First-principles data

YLaAl₂O₆ in No. 148; r²SCAN; ε(0) 16
Ge₃Si₆C in No. 8, uniaxial strain ε = -1.5% along [001]; BEEF-vdW; average volume per atom 19 Å3/atom
Sn₄TiS₄Se₆ in No. 156, +1.5% (0001) biaxial strain; HSE06+D3(BJ); calculated Eg^dir 0.999 eV; energy relative to the unstrained structure 4.816 meV atom⁻¹; average in-plane normal stress (+ tensile, − compressive) 2.198 GPa
Ag3Ga2 in P-3m1; GGA-PBEsol; lattice parameter along the a axis 4.353 Å; c 5.396 Å; crystal density 8.682 g/cm³; average nearest-neighbor distance ⟨dNN⟩ 2.622 Å
Fe2CuAl3 in P4/mmm; WC; calculated electronic band gap 0.0 eV
Ti₂ZnNi₃Al₂ in No. 115; r2SCAN+rVV10; DOS near EF (about ±0.2 eV) 0.531 states/eV per atom
LaYSc₂Au₄Ga₄ in No. 12; HSE; average volume per atom 20 Å3/atom
CoPd₇ in No. 139; HSE; net magnetic moment μ 0.6 μB/atom
MgMnNi₄Au₂N₂ in No. 139, -3% biaxial strain in (100), no Poisson relaxation; HSE (remark: not the ground state); calculated electronic band gap 0.0 eV
SrZnAgSn₂ in No. 119, fixed SrMgAgSn₂ cell; HSE; calculated electronic band gap 0.0 eV
BaCo₂Ge₂ in No. 139, fixed CaCo₂Ge₂ cell; HSE (remark: without LO-TO splitting); highest-frequency Γ mode without LO–TO splitting 345 cm^-1
scheelite-type LuVO4 in I41/a, at 5 GPa; HSE; lowest optical phonon frequency at Γ (imaginary shown as negative) 117.2 cm^-1
Au₂In₂Sb in No. 164; r²SCAN; average volume per atom 24 Å3/atom
BaAlBSnO₆ in No. 146; MACE-MPA-0 (machine-learned potential); enthalpy of formation -2.5 eV per atom
Sc₃Sb₂S in No. 164; r²SCAN; calculated electronic band gap 0.0 eV
HfTiPd in No. 129, fixed HfTiCu cell; r²SCAN; lowest optical phonon frequency at Γ (imaginary shown as negative) 78.79 cm^-1
cubic tantalum carbide, -0.8% (110) biaxial strain; N12; DOS near EF (about ±0.2 eV) 0.300 states/eV per atom; average vF 9.730 10⁵ m/s; intraband plasma frequency ωp (isotropic average) 8.457 eV; direction-averaged resistivity scaling figure of merit (ρ0λ) 6.817 10⁻¹⁶ Ω m²; energy relative to the unstrained structure 3.197 meV atom⁻¹; average in-plane normal stress (+ tensile, − compressive) -5.863 GPa; vs experiment: unstrained TaC (Fm-3m): plasma energy = 7.9 eV (fit to optical phase data)
NaRuF6 in R-3, -0.5% biaxial strain in the (0001) plane; r²SCAN; average volume per atom 14 Å3/atom
MoRu3Al2 in P4/mmm, on the lattice of MoRu3Si2; GGA-PBEsol; lowest optical phonon frequency at Γ (imaginary shown as negative) 133.0 cm^-1
ordered Hg₀.₂₅Zn₀.₇₅Se₀.₅Te₀.₅ in No. 8; PBEsol+D3(BJ); enthalpy of formation -0.3 eV per atom
ZnSiN2 in R3m; rev-vdW-DF2; calculated Eg^dir 0.662 eV
NaSr₂LaSe₄ in No. 10, -1% (001) biaxial strain; PET-OMAD-S (machine-learned potential); average volume per atom 29 Å3/atom
Mo2WAl9 in Fmmm; SCAN; enthalpy of formation -0.2 eV per atom
Ba₂Sr₃Pd in No. 71, -0.8% (001) biaxial strain; GGA-PBEsol; average volume per atom 47 Å3/atom
Ca₃SeC₃ in No. 65, uniaxial strain ε = +1% along [010]; PET-MAD-S 1.6+D3(BJ) (machine-learned potential); average volume per atom 21 Å3/atom
Y₂Rh₂Sb in No. 71; HSE; DOS near EF (about ±0.2 eV) 0.288 states/eV per atom
CsHF in No. 12; r²SCAN (remark: doubtful); electron band mass 0.77 m_e
Sr6ZrO8 in Fm-3m; HSE; calculated electronic band gap 5.3 eV
Mo₅W₄ in No. 164; PET-MAD-S 1.6 (machine-learned potential) (remark: without LO-TO splitting); highest-frequency Γ mode without LO–TO splitting 208 cm^-1
MgBiSbF₁₂ in No. 1; rVV10; bulk modulus 24 GPa
rubidium hexafluorotantalate (RbTaF₆) in No. 225, uniaxial strain ε = +3% along [111]; vdW-DF-C09; average volume per atom 24 Å3/atom
Ba3Zr2SnO9 in P-3m1; rigid-ion Morse (force field); elastic tensor component C44 107.8 GPa; Poisson's ratio (Voigt–Reuss–Hill average) 0.257; polycrystalline longitudinal sound velocity 6.791 km/s; polycrystalline transverse sound velocity 3.884 km/s; Debye temperature from elastic constants 526.6 K